[r²SCAN+rVV10] zinc-blende SnC [F-43m]: cell volume per atom = 16.0 Å3/atom
[r²SCAN+U] orthorhombic VO [Pmmn, no. 59]: ΔG(*OH) = -0.76 eV, OER overpotential = 1.83 V, free energy change from *OH to *O = 0.06 eV, absolute deviation of ΔG_O − ΔG_OH from 1.6 eV = 1.54 eV
[HSE] rhombohedral La2CSe [R-3m, no. 166]: theoretical band gap Eg = 0.34 eV
[r²SCAN] orthorhombic TiIrGe(112) slab [Pnma, no. 62]: electron work function = 4.65 eV
[r²SCAN+rVV10] cubic Hg3BeTe4 [P-43m, no. 215], neutral vacancy on the mercury sublattice: net magnetic moment of the vacancy supercell relative to the pristine supercell = 0.00 μB
[r²SCAN] monoclinic Fe3Ga4 [C2/m, no. 12]: maximum local moment m_max = 2.54 μB, μ_0M_s = 0.00 T, abs(P(EF)) = 0.00 %, energy gain of the FM state over the most stable alternative spin configuration = -9 meV per magnetic atom [measured: ordered moment 1.5 μB (base-centered monoclinic, for Fe, SQUID magnetometry), net moment 0.643 μB/atom (at a low temperature, from the saturation magnetisation, on a single crystal)]
[r²SCAN] rhombohedral CaGa2As2 [R-3m, no. 166]: net magnetic moment μ = 0.00 μB per atom
[r²SCAN+U] Ho8Cr7O28(PO4) [I222]: calculated density = 6.02 g/cm^3, energy relative to competing phases = 2 meV per atom